First-principles data

formula  space group  system  theory  remark  result  expt.
CdZnSe2  P3m1  -  GGA-PBEsol  -  wavenumber of the lowest-lying optical phonon at the Brillouin zone centre (negative if imaginary) 39.87 1/cm  -
Hf4CdSnC2  No. 187  -  LDA  doubtful  average volume per atom 16.7 Å³/atom  -
PTaO4  Cmmm  -  MACE-MPA-0 (machine-learned potential)  -  formation energy -2.02 eV/atom  -
WMnCo2P2  No. 31  +3% (100) biaxial strain  GGA-PBEsol  -  average volume per atom 11.7 Å³/atom  -
Al5As3Sb2  No. 44  lattice parameters set to Ga5As3Sb2 values  PBE+D4  -  computed minimum direct energy gap 0.860 eV  -
bismuth pentafluoride  No. 87  -  PBE+D3(BJ)  -  c lattice constant 4.338 Å; ρ 5.388 g/cm3; mean nearest-neighbour distance 2.027 Å  a = 6.581, c = 4.229 Å (diffraction), density = 5400 kg/m³, or 5.4 g/cm³ (298 K)
defect chalcopyrite CdGa2S4  I-4  -1.5% uniaxial strain along [100]  PET-MAD-S 1.6 (machine-learned potential)  -  strain energy Es 0.677 meV atom⁻¹; axial stress under uniaxial loading (tensile positive) -0.602 GPa  -
Nb3Te4  No. 176  -  PET-MAD-S 1.6 (machine-learned potential)  -  GH 30.30 GPa; modulus of elasticity (Hill average) 76.53 GPa; elastic stiffness constant C11 70.97 GPa; elastic stiffness constant C12 36.03 GPa; elastic stiffness constant C13 42.95 GPa; elastic stiffness constant C33 114.1 GPa  -
CoAl2  P-3m1  -  SevenNet-0 (machine-learned potential)  -  K0 173 GPa  -
PtHgO2  P21/c  -  HSE06@PBE  -  computed minimum direct energy gap 1.840 eV  -
CrMoN2  No. 166  -  MACE-MPA-0 (machine-learned potential)  not the ground state; doubtful: it relaxed to a cell whose proportions differ from the given one's by over 8%  wavenumber of the lowest-lying optical phonon at the Brillouin zone centre (negative if imaginary) -77.77 1/cm  -
MoWN2  No. 156  -  GGA-PBEsol  -  average DOS within approximately ±0.4 eV of the Fermi level 0.540 states/eV per atom; energy difference ΔE with respect to the P-6m2 arrangement having 8% dissimilar-atom pairs -8.040 meV atom⁻¹  -